Computed values

## BaSi4O9 (P321)
DFT (r2SCAN) results
clamped-ion dielectric permittivity ε(∞): 2.86
lowest zone-centre optical mode frequency: 58 cm^-1
top of the phonon spectrum at Γ with the LO–TO correction applied: 1105 cm^-1

## Rb2(SH)Br (P21/m)
r²SCAN+rVV10 results
density: 3.01 g/cm^3
ΔE vs. competing phases: 14 meV atom⁻¹
cohesive energy (E_coh): 3.05 eV atom⁻¹

## InGaO2 (R32)
r²SCAN+rVV10 results
average volume per atom: 15 Å^3/atom

## CuAl7Ti8N16 (P-1, No. 2), (031) slab
DFT (r2SCAN) results
surface formation energy: 1.4 J/m2

## Zr2TiO6 (P2_1/c, No. 14)
DFT (r2SCAN) results
B_0: 138 GPa

## spinel zinc rhodium oxide
DFT (r2SCAN) results
average volume per atom: 11 Å^3/atom
experiment: volume = 11.12 Å³/atom (diffraction)

## SrCu2O2 (I4_1/amd, No. 141)
r²SCAN+rVV10 results
modulus of rigidity (G): 30 GPa
elastic modulus: 82 GPa

## Tb3NiSi2 (Pnma, No. 62)
DFT (r2SCAN) results
formation enthalpy: -0.8 eV atom⁻¹

## KAu2Bi2 (I4/mmm, No. 139), spin polarization neglected
DFT (r2SCAN) results
average volume per atom: 29 Å^3/atom

## TaMo4Si3 (I4/mcm), (100) surface
DFT (r2SCAN) results
electron work function: 4.0 eV

## TiCuSi (Pnma), (210) surface
DFT (r2SCAN) results
remark: on (210), N next to Ti, H to Cu, Si and Ti
energy of dissociatively adsorbed NH3 with adjacent fragments, using the r²SCAN functional: -0.73 eV

## Ta6Mo (C2/m, No. 12)
r²SCAN+rVV10 results
modulus of rigidity (G): 70 GPa
elastic modulus: 190 GPa

## Co3Ga (P6_3/mmc, No. 194), isolated Au solute atom
DFT (r2SCAN) results
enthalpy of solution of Au: 0.29 eV
heat of solution of gold at its solubility limit: 0.35 eV
Au impurity relaxation volume Ω_rel: 5.3 Å3

## Mg9Ge5 (P6_3/m, No. 176), (11-23) slab
RPBE results
RPBE adsorption energy of C: 2.78 eV

## beta-aluminum telluride
r²SCAN+rVV10 results
formation enthalpy: -0.5 eV atom⁻¹
experiment: Al2Te3 (phase not stated): formation enthalpy = -78 kcal/mol (298 K, combustion microbomb calorimetry)

## Ti3Ge2 (P4/mbm), (221) surface
DFT (r2SCAN) results
electron work function: 4.2 eV

## Ta3B2 (P4/mbm, No. 127)
DFT (r2SCAN) results
formation enthalpy: -0.7 eV atom⁻¹

## CsLiZn3O4 (Cm)
hybrid DFT (HSE06) results
average volume per atom: 13 Å^3/atom

## SrIrIn2 (Cmcm)
DFT (r2SCAN) results
magnetic moment: 0.0 μB/atom

## Ti2Nb2C3 (R-3m)
DFT (r2SCAN) results
B_0: 242 GPa

## MgCd3S4 (P-43m, No. 215), copper incorporated on the cadmium sublattice
r²SCAN+rVV10, against HSE06's band edges results
defect donor level below the conduction band edge: 2.37 eV
acceptor level position above E_v: 1.38 eV
distance of the deepest charge transition level from the closer band edge: 1.32 eV
peak emission energy E_em of the defect: 1.14 eV
classical energy barrier to non-radiative capture at the defect: 1.35 eV

## skutterudite Co2Ge3Se3
hybrid DFT (HSE06) results
calculated bandgap energy: 1.1 eV

## Ta2N (P-31m)
DFT (r2SCAN) results
average volume per atom: 13 Å^3/atom

## BaLa8CoSi6O26 (P3, No. 143)
DFT (r2SCAN) results
B_0: 121 GPa